Volume, by material and method

YbRhSn (P-62m): calculated: DFT (r2SCAN) 20.78 Å³/atom; r²SCAN+rVV10 20.47 Å³/atom | experiment: 20.01 Å³/atom (diffraction)
SbBrO2F6 (P2/c): calculated: r²SCAN+D4 14.93 Å³/atom; r²SCAN+rVV10 14.53 Å³/atom | experiment: 15.33 Å³/atom (100 K, diffraction)
NH4C2HO4N6 (P21/c): calculated: HSE06+D3(BJ) 9.585 Å³/atom; r²SCAN+D3(BJ) 9.165 Å³/atom; r²SCAN+rVV10 8.988 Å³/atom | experiment: 9.37 Å³/atom (153 K, diffraction)
C3H6N2S (P21/c): calculated: HSE06+D3(BJ) 9.362 Å³/atom; r²SCAN+D3(BJ) 9.204 Å³/atom; DFT (LDA) 8.469 Å³/atom | experiment: 9.55 Å³/atom (120 K, diffraction)